Simulation summary

[PBEsol] B2 ScAg [Pm-3m, cubic], uniaxial [001] strain of +2% (remark: without LO-TO splitting): highest-frequency Γ mode without LO–TO splitting = 167 cm^-1
[PET-OMAD-S (machine-learned potential)] alpha-Sn [Fd-3m, cubic], (001) in-plane biaxial strain of +1%, no out-of-plane cell relaxation (remark: without LO-TO splitting): highest-frequency Γ mode without LO–TO splitting = 178 cm^-1; vs measured: Sn (diamond cubic (alpha-Sn), Fd-3m): highest zone-centre phonon 198 cm⁻¹ (film, 300 K, Raman spectroscopy)
[PBEsol] HfTaCu2 [P-6m2] (remark: without LO-TO splitting): highest-frequency Γ mode without LO–TO splitting = 204 cm^-1
[PBEsol] tetragonal Ge2C [I41/amd, tetragonal] (remark: without LO-TO splitting): highest-frequency Γ mode without LO–TO splitting = 593 cm^-1
[PBEsol] TiTaW2 [P4mm] (remark: without LO-TO splitting): highest-frequency Γ mode without LO–TO splitting = 280 cm^-1
[PBEsol] tetragonal CaNi2Si2 [I4/mmm, tetragonal] (remark: without LO-TO splitting): highest-frequency Γ mode without LO–TO splitting = 361 cm^-1
[PBEsol] tetragonal B3N2As [I-4m2, tetragonal], uniaxial [100] strain of -1% (remark: without LO-TO splitting): highest-frequency Γ mode without LO–TO splitting = 997 cm^-1
[PBEsol] AgSbTe2 [R-3m] (remark: without LO-TO splitting): highest-frequency Γ mode without LO–TO splitting = 145 cm^-1
[SevenNet-0 (machine-learned potential)] hexagonal Mo3ZrN4 [P-6m2, hexagonal] (remark: without LO-TO splitting): highest-frequency Γ mode without LO–TO splitting = 591 cm^-1
[PET-OMAD-S (machine-learned potential)] tetragonal Al2GaP2As [I-4m2, tetragonal] (remark: without LO-TO splitting): highest-frequency Γ mode without LO–TO splitting = 431 cm^-1
[r2SCAN] CsCl-type RuAl (remark: without LO-TO splitting): highest-frequency Γ mode without LO–TO splitting = 323 cm^-1
[SevenNet-0 (machine-learned potential)] HfZrCO [P4/mmm] (remark: without LO-TO splitting): highest-frequency Γ mode without LO–TO splitting = 488 cm^-1
[PBEsol] tetragonal LaRh2Si2 [I4/mmm, tetragonal] (remark: without LO-TO splitting): highest-frequency Γ mode without LO–TO splitting = 360 cm^-1
[PBEsol] In2BP3 [I-4m2] (remark: without LO-TO splitting): highest-frequency Γ mode without LO–TO splitting = 603 cm^-1
[MACE-MPA-0 (machine-learned potential)] orthorhombic W2CSi [Pmm2, orthorhombic] (remark: without LO-TO splitting): highest-frequency Γ mode without LO–TO splitting = 372 cm^-1
[r2SCAN] trigonal Hf2ZrC2N [P3m1, trigonal] (remark: without LO-TO splitting): highest-frequency Γ mode without LO–TO splitting = 656 cm^-1